DFT results

With GGA-PBEsol, we obtain for AgBiO2 (No. 12) (+2.4% strain applied along the [001] axis) an energy relative to the unstrained cell of 1.576 meV/atom and a uniaxial stress, positive in tension of 1.305 GPa.
Calculations on AlB3N4 (No. 115) (under biaxial strain of +1.5% in the (110) plane) with PET-OMat-S (machine-learned potential) yield a volume of 7 Å³ per atom.
With SevenNet-0 (machine-learned potential), we obtain for ordered CdS0.5Se0.5 (No. 115) a shear modulus (Hill average) of 13.99 GPa, a Young's modulus (Hill average) of 38.22 GPa, an elastic constant C11 of 69.63 GPa, an elastic constant C12 of 30.33 GPa, an elastic constant C13 of 42.12 GPa and an elastic constant C33 of 58.08 GPa.
Calculations on Ge2Ga2Te5 (No. 164) (under biaxial strain of +1.6% in the (0001) plane) with rev-vdW-DF2 (remark: doubtful) yield a density of states within about 0.2 eV of the Fermi level of 0.402 states/eV per atom and an energy relative to the unstrained cell of 3.408 meV/atom.
Calculations on SrLa2P2Cl2 (No. 9) with GGA-PBE yield an energy of formation of -1.9 eV per atom.
Experiment gives FePt (P4/mmm) at ambient pressure a volume of 13.70 Å³/atom (diffraction). Calculations on L10 FePt (No. 123) (pressurized to 5 GPa) with GGA-PBE yield a volume of 14 Å³ per atom.
With GGA-PBEsol, we obtain for AuSn3 (No. 123) a volume of 25 Å³ per atom.
With GGA-PBEsol, we obtain for LuNi2B2C (No. 139) (+0.75% strain applied along the [110] axis) a volume of 10 Å³ per atom.
Calculations on ordered Cd0.5Hg0.5Br2 (No. 115) with HSE yield a calculated smallest direct gap of 2.646 eV.
With rev-vdW-DF2, we obtain for a 2D sheet of ordered PbSe0.5S0.5 an ionization potential of 4.4 eV.
Measurements on ZrSe2 (P-3m1) find a smallest direct gap of 1.61 eV. Calculations on ZrSe2 (No. 14) with LAK yield a calculated smallest direct gap of 1.139 eV.
Experiment gives unstrained FePt3 (phase not stated) an ordered moment of 3.3 μB (for Fe). Calculations on FePt3 (P4/mmm) (+2.25% biaxial strain in the (001) plane, other dimensions held) with GGA-PBEsol yield a density of states within about 0.4 eV of the Fermi level of 0.962 states/eV per atom, a largest spin moment on one atom of 3.256 μB, an energy relative to the unstrained cell of 23.06 meV/atom and a mean in-plane stress, positive in tension of 10.88 GPa.
Calculations on a sheet of InSe with LDA yield a mean electron mass of 0.17 electron masses.
As measured, Al8C3N4 (R-3m) has a = 3.211, c = 55.08 Å (21R) and a density of 3.05 g/cm³. Calculations on Al8C3N4 (No. 166) with GGA-PBEsol yield a lattice constant a of 3.216 Å, a lattice constant c of 55.48 Å, a density of 3.087 g/cm³, a mean distance to the nearest neighbour of 1.888 Å, a shortest distance from N to its first shell of neighbours of 1.843 Å and a longest distance from N to its first shell of neighbours of 1.976 Å.
Calculations on Ge5Si9 (No. 5) (+1.6% equibiaxial strain in (001), other strain components zero) with HSE06@PBE yield a calculated band gap of 1.0 eV.
Calculations on CuAl4 (No. 139) with GGA-PBE yield a density of 3.716 g/cm³, a mean distance to the nearest neighbour of 2.710 Å, a lattice constant a of 2.843 Å, a lattice constant c of 18.96 Å and a mean distance from the Al site to its first shell of neighbours of 2.794 Å.